DFT results

Formula & Space group & System & Theory & Remark & Average volume per atom [Å3/atom] & experiment \\
\hline
MgGeNSb & P3m1, trigonal & - & DFT (r2SCAN) & - & 20.7 & - \\
TiMo & Cmmm & - & DFT (r2SCAN) & - & 15.9 & - \\
IrNi3GeSi3 & Pm & - & DFT (PBEsol) & - & 12.8 & - \\
Pb₃SiO & Pm3̄m, cubic & - & DFT (PBEsol) & - & 23.6 & - \\
Ag-Cu-Sn compound AgCuSn & I4mm, tetragonal & at 4 GPa & DFT (r2SCAN) & - & 17.1 & - \\
barium ruthenium phosphide (BaRu₂P₂) & I4/mmm, tetragonal & - & revPBE & - & 20.5 & - \\
chromium iron nickel carbide (Cr₃Fe₂NiC) & Fd3̄m, cubic & - & DFT (PBE) & - & 10.6 & - \\
ordered Si₀.₅Ge₀.₅ & Pmma, orthorhombic & - & GFN1-xTB (tight binding) & - & 23.1 & - \\
ordered Mg₀.₂Cd₀.₄Zn₀.₄Te & Imm2, orthorhombic & -1% biaxial strain in the (001) plane & DFT (PBEsol) & - & 31.2 & - \\
cubic BZO & - & -0.75% biaxial strain in the (001) plane & CHGNet 0.3.0+D3(BJ) (machine-learned potential) & - & 15.0 & unstrained BaZrO3 (Pm-3m): volume 14.73 Å³/atom (diffraction) \\
Ti-Ta compound TiTa & Cmmm, orthorhombic & - & DFT (PBEsol) & - & 17.0 & - \\
α-boron suboxide & - & -3% uniaxial strain along [0001] & DFT (PBEsol) & - & 7.1 & unstrained B6O (R-3m): volume 7.37 Å³/atom (diffraction) \\
tetragonal stannous oxide & - & - & DFT (LDA) & - & 16.9 & volume 17.46 Å³/atom (diffraction) \\
PtNi3In4 & R3 & - & DFT (PBE) & - & 16.8 & - \\
ordered Ge₁.₅Si₁.₅N₄ & P6̄, hexagonal & -0.5% uniaxial strain along [0001] & PET-OMat-S (machine-learned potential) & - & 11.6 & - \\
PbSiC2 & I-42d & - & PBE+D3(BJ) & - & 13.7 & - \\
CaFCl & P6₃/mmc, hexagonal & -0.75% uniaxial strain along [1-100] & PET-OMAD-S (machine-learned potential) & - & 17.7 & unstrained CaFCl (P4/nmm): volume 17.23 Å³/atom (diffraction) \\
α-ThSi2-type LaSi2 & I41/amd & - & DFT (PBE) & - & 21.7 & - \\
ordered Hf₀.₂₅Zr₀.₅Ti₀.₂₅O₂ & Amm2, orthorhombic & - & DFT (PBE) & - & 11.2 & - \\
Ge5SiN8 & I-4 & +1% biaxial strain in the (001) plane & DFT (PBEsol) & - & 11.2 & - \\
Y2PCl3 & P4/mmm & -1.5% biaxial strain in the (100) plane & DFT (PBEsol) & - & 25.3 & - \\
mercury zinc sulfide (Hg₂ZnS₃) & C2, monoclinic & - & PBE+D3(BJ) & - & 21.9 & - \\
La-Rh-In-Bi compound LaRh₂InBi & I4mm, tetragonal & - & DFT (PBEsol) & - & 22.4 & - \\
yttrium gallium nitride (YGa₂N₃) & Immm, orthorhombic & - & PET-OMAD-S (machine-learned potential) & - & 11.2 & - \\
manganese zinc sulfide (MnZn₂S₃) & I4̄m2, tetragonal & - & MACE-MPA-0 (machine-learned potential) & - & 20.7 & - \\
Ba2CaNb3O9 & Cmmm & -1% uniaxial strain along [100] & PET-OMAD-S (machine-learned potential) & - & 13.2 & - \\
ordered AlP₀.₅As₀.₅ & R3m, rhombohedral & -1.5% uniaxial strain along [0001] & DFT (r2SCAN) & - & 21.5 & - \\
CoNi3Ge2Si2 & Pmm2 & - & PET-OMat-S (machine-learned potential) & doubtful & 12.3 & - \\
Sn2SbAuSe5 & P3m1 & - & DFT (PBE) & - & 26.2 & - \\
Al₃IrRu₄NbTi & Amm2, orthorhombic & -0.75% biaxial strain in the (100) plane & PET-OMAD-S (machine-learned potential) & - & 13.8 & - \\
ordered Hf₀.₅Ti₀.₅Se₂ & I4̄m2, tetragonal & - & DFT (PBE) & - & 25.2 & - \\
ordered Zr₀.₇₅Ti₀.₂₅N & R3̄m, rhombohedral & -2% biaxial strain in the (0001) plane & DFT (PBEsol) & - & 10.9 & - \\